How well do first-principles methods describe PbI2 (R-3m)?

Volume: calculated: PBE 49.56 Å³/atom | experiment: 41.84 Å³/atom (diffraction)